Formula & Symmetry & System & Method & Remark & Result & experimental value \\
\hline
macedonite (lead titanate) & - & - & HSE06 & - & a 3.812 Å; c lattice constant 4.647 Å; ρ_calc 7.454 g/cm3; average nearest-neighbor distance 1.970 Å; average bond length from Pb to its 8 closest atoms 2.644 Å & a = 3.896, c = 4.136 Å (tetragonal perovskite type), density = 7.82 g/cm³ (macedonite, tetragonal perovskite) \\
monoclinic TiNb4 & C2/m & - & optB86b-vdW & - & DOS within ~0.2 eV of E_F 1.514 states/eV per atom & - \\
VAu6Cu & Pmmm & Zn substituting for Cu, 1 in 4 & PBEsol & - & DOS within ~0.4 eV of E_F 0.695 states/eV per atom; net spin magnetization integrated over the cell 0.000 μB; largest atomic spin magnetic moment 2.503 μB & - \\
monoclinic Hg2InSe(110) & C2/m & thickness t = 3.9 Å & r2SCAN & - & valence band maximum below the vacuum level 4.69 eV & - \\
monoclinic CoAu5In4(010) & Cm & thickness t = 4.4 Å & PBEsol & - & DOS within ~0.2 eV of E_F 0.565 states/eV per atom & - \\
monoclinic zirconium triselenide (ZrSe3) & P2_1/m & cobalt substitutional on selenium (site 2 of 3), 1/24 substitution & rVV10 & doubtful & substitutional energy 1.22 eV & - \\
orthorhombic ordered InTe0.25S0.75 & Fmm2 & - & r2SCAN-L & doubtful: the gap is so narrow that the bands may be inverted & directionally averaged hole effective mass (harmonic mean) 0.484 m0 & - \\
CaSn2S5 & Pmmn & sheet, 1 layer & rVV10 & - & directionally averaged hole effective mass (harmonic mean) 0.657 m0 & - \\
tetragonal ordered Hf0.8Ti0.2C(100) & I4/m & thickness t = 7.2 Å & r2SCAN & - & work function φ 3.63 eV & - \\
monoclinic IrBiSb & P2_1/c & - & PET-OMat-S (machine-learned potential) & - & G_VRH 48.89 GPa; aggregate Young's modulus Y (VRH) 126.6 GPa; ν_VRH 0.294; longitudinal wave speed c_L in a polycrystal 3.749 km/s; speed of sound (shear waves, polycrystal) 2.024 km/s; Debye temperature from elastic constants 232.3 K & - \\
orthorhombic BeGeN2(010) & Pna2_1 & thickness t = 14.8 Å & HSE06 & - & average nearest-neighbor distance 1.745 Å; geometric slab thickness excluding atomic radii 13.25 Å; minimum interatomic distance 1.588 Å & - \\
cubic NaSr4B3N6 & Im-3m & neutral nitrogen vacancy, 28-atom host supercell & PBEsol & - & theoretical maximum bandgap in the neighbourhood of the Fermi energy 2.299 eV; theoretical electronic gap between occupied and empty levels 0.000 eV & - \\
monoclinic Sn3Si8C3 & Cm & gallium substitutional on tin (site 2 of 3), 1/9 substitution & r2SCAN & doubtful: the cells may differ in a second way, such as a distortion that only some of them made, so their differences needn't come from the stated change & DOS within ~0.4 eV of E_F 0.166 states/eV per atom & - \\
Hf8Ga2C3N3 & P-3m1 & - & HSE06 & - & DOS within ~0.4 eV of E_F 0.183 states/eV per atom & - \\
orthorhombic WSSe & Pnma & 2D form, thickness of 2 layers & HISS & - & theoretical smallest valence-to-conduction band gap at the same k-point 2.208 eV; directionally averaged hole effective mass (harmonic mean) 0.917 m0 & WSSe (alloy, P63/mmc): optical gap = 1.77 eV (1 layer, micro-photoluminescence peak) \\
wolframite-type magnesium tungstate & - & lutetium substitutional on tungsten, 1/8 substitution & PBEsol & - & theoretical maximum bandgap in the neighbourhood of the Fermi energy 2.792 eV; theoretical electronic gap between occupied and empty levels 0.000 eV & MgWO4 (P2/c): optical gap = 4.17 eV (at an unstated temperature, by ultraviolet–visible spectroscopy, on a sample made by solid-state reaction) \\
trigonal ordered Sn0.5Ge0.25Si0.25(10-10) & P-3m1 & 11.0 Å slab, dangling bonds saturated with H & PBEsol & - & DOS within ~0.2 eV of E_F 0.047 states/eV per atom; surface energy γ relative to the bulk crystal and gas-phase H2 0.103 J m-2 & - \\
Ta2AlC MAX phase & P6_3/mmc & - & BEEF-vdW & - & DOS within ~0.2 eV of E_F 0.333 states/eV per atom & - \\
orthorhombic zinc selenide (ZnSe) & C222 & - & PBEsol & - & volume 20.1 Å3/atom & ZnSe (F-43m): volume = 22.76 Å³/atom (diffraction) \\
monoclinic scandium oxide & - & tin substitutional on scandium (site 3 of 3), 1/12 substitution & r2SCAN+rVV10 & - & substitutional energy 7.16 eV & - \\
cubic HfCo2Ga & Fm-3m & neutral hafnium antisite on the gallium site, 32-atom host supercell & HSE06 & - & DOS within ~0.4 eV of E_F 0.466 states/eV per atom; DOS spin polarization near E_F -6.13 %; net spin magnetization integrated over the cell 10.74 μB; largest atomic spin magnetic moment 1.176 μB & - \\
monoclinic Mg3Sc4Se8 & C2/m & tin substitutional on magnesium (site 1 of 2), 1/6 substitution & PBEsol & - & a 10.88 Å; cell length b 10.88 Å; c lattice constant 7.643 Å; ⟨d⟩ from the doped site to its 6 NNs 2.809 Å; relative variation of the volume per atom 2.723 % & - \\
orthorhombic Hf6Ti6Al3In & Fmm2 & - & r2SCAN & - & ρ_calc 8.514 g/cm3; average nearest-neighbor distance 2.889 Å; a 9.672 Å; cell length b 11.67 Å; c lattice constant 10.73 Å; average bond length from Al to its 12 closest atoms 2.981 Å & - \\
Co7Ge & Pmm2 & neutral Co vacancy (site 2 of 5), 32-atom cell, Ge-rich & MACE-MPA-0 (machine-learned potential) & - & energy of formation 1.18 eV & - \\
cubic TiTcCoSn & F-43m & - & r2SCAN & - & E_f -0.31 eV/atom & - \\
Fe2NiB2 & P4/mbm & - & r2SCAN & - & DOS within ~0.4 eV of E_F 0.515 states/eV per atom; DOS spin polarization near E_F -30.12 %; largest atomic spin magnetic moment 2.215 μB & - \\
monoclinic CsRb2Au3Sb2 & C2/m & - & HSE06 & - & strong-absorption edge at α = 10 × 10⁴ cm⁻¹ 2.167 eV; R(589 nm) 37.24 %; optical constant n at 589 nm 4.097; extinction coefficient at 589 nm 0.368; optical constant n at 193 nm 1.278; extinction coefficient at 193 nm 1.444 & - \\
Ca3CrN3 & Cmcm & (001) surface, 10.0 Å film & r2SCAN & - & average nearest-neighbor distance 2.037 Å; geometric slab thickness excluding atomic radii 7.529 Å; minimum interatomic distance 1.735 Å & - \\
Mg2Zn2Al & P4/mbm & (100) surface, 9.9 Å film & LDA & doubtful: it includes the strain energy of another functional's geometry & γ_surf 1.10 J m-2 & - \\
hexagonal molybdenum mononitride (MoN) & P6_3/mmc & - & optPBE-vdW & - & DOS within ~0.4 eV of E_F 0.465 states/eV per atom & - \\
AlGaTeSe4 & I-4 & - & HSE06 & - & ρ_calc 4.742 g/cm3; average nearest-neighbor distance 2.473 Å; a 7.686 Å; c lattice constant 6.405 Å; average bond length from Al to its 4 closest atoms 2.413 Å; average bond length from Ga to its 4 closest atoms 2.428 Å & - \\
triclinic Ag9BS6 & P1 & neutral boron antisite on the sulfur site (site 3 of 6), 32-atom simulation cell, with respect to the elemental phases & LDA & doubtful: it includes the strain energy of another functional's geometry & energy of formation 3.10 eV & - \\